Mg3Ag2Si2 [I-42d]
functional: r2SCAN+rVV10
atomic volume: 18.1 Å³ per atom

Ce4NiSb4 [#121]
functional: LDA
atomic volume: 27.1 Å³ per atom

pentavanadium octasulfide (V5S8) [#194]
functional: r2SCAN
atomic volume: 16.4 Å³ per atom

ordered HgTe0.5S0.5 [#122]
functional: r2SCAN+rVV10
atomic volume: 29.9 Å³ per atom

gamma-Fe2SiO4 [Fd-3m]
functional: HSE06
atomic volume: 10.0 Å³ per atom
measured: volume = 9.98 Å³/atom (296 K, diffraction)

Mg9W12(OH)2S24IBr9Cl6 [#143]
functional: r2SCAN
atomic volume: 22.4 Å³ per atom

RhAl2 [#139]
functional: PBEsol
atomic volume: 13.9 Å³ per atom

Sc4TaC4Br [P63/mmc]
functional: r2SCAN
atomic volume: 13.9 Å³ per atom